First-principles data

With r2SCAN+rVV10, we obtain for SnHf₂O₅ (P2₁/c) a cell volume per atom of 12.8 Å^3/atom.
With DFT (r2SCAN), we obtain for NbLi₃O₃ (P6₃/mmc) a cell volume per atom of 12.2 Å^3/atom.
With r2SCAN+rVV10, we obtain for Ge₃Ir₂Te₃ (R3̄) a cell volume per atom of 22.6 Å^3/atom.
With DFT (r2SCAN), we obtain for CaTcO3 (R-3c) a cell volume per atom of 11.7 Å^3/atom. As measured, CaTcO3 (Pnma) has a volume of 11.56 Å³/atom (293 K, diffraction).
Calculations on Cr₅B₂ (P4/mbm) with DFT (r2SCAN) yield a cell volume per atom of 10.7 Å^3/atom.
With DFT (r2SCAN), we obtain for BaCoN (Pbcm) a cell volume per atom of 20.6 Å^3/atom.
With r2SCAN+rVV10, we obtain for SnRuSi₂As₅ (Pca2₁) a cell volume per atom of 20.4 Å^3/atom.
Calculations on Nb₂HfC₃ (C2/m) (spin-restricted) with DFT (r2SCAN) yield a cell volume per atom of 11.6 Å^3/atom.
With DFT (r2SCAN), we obtain for LaRhB (Amm2) a cell volume per atom of 17.9 Å^3/atom.
Calculations on FeHfSi₃ (Immm) with DFT (r2SCAN) yield a cell volume per atom of 14.3 Å^3/atom.
With r2SCAN+rVV10, we obtain for TiPtSb (F-43m) a cell volume per atom of 20.0 Å^3/atom.
Calculations on NaFeO2 (Fdd2) with hybrid DFT (HSE06) yield a cell volume per atom of 14.6 Å^3/atom. As measured, NaFeO2 (Pna21) has a volume of 13.60 Å³/atom (diffraction).
With DFT (r2SCAN), we obtain for Ni₂BaGe (Pmmn) a cell volume per atom of 20.5 Å^3/atom.
Calculations on MoNi₂O₆ (P3̄1m) with r2SCAN+U yield a cell volume per atom of 9.7 Å^3/atom.
With DFT (r2SCAN), we obtain for Ge₂ON₂ (Cmc2₁) a cell volume per atom of 13.8 Å^3/atom. Experiment gives it a volume of 13.68 Å³/atom (diffraction).
With r2SCAN+rVV10, we obtain for NiTeSe₅ (P1̄) a cell volume per atom of 24.1 Å^3/atom.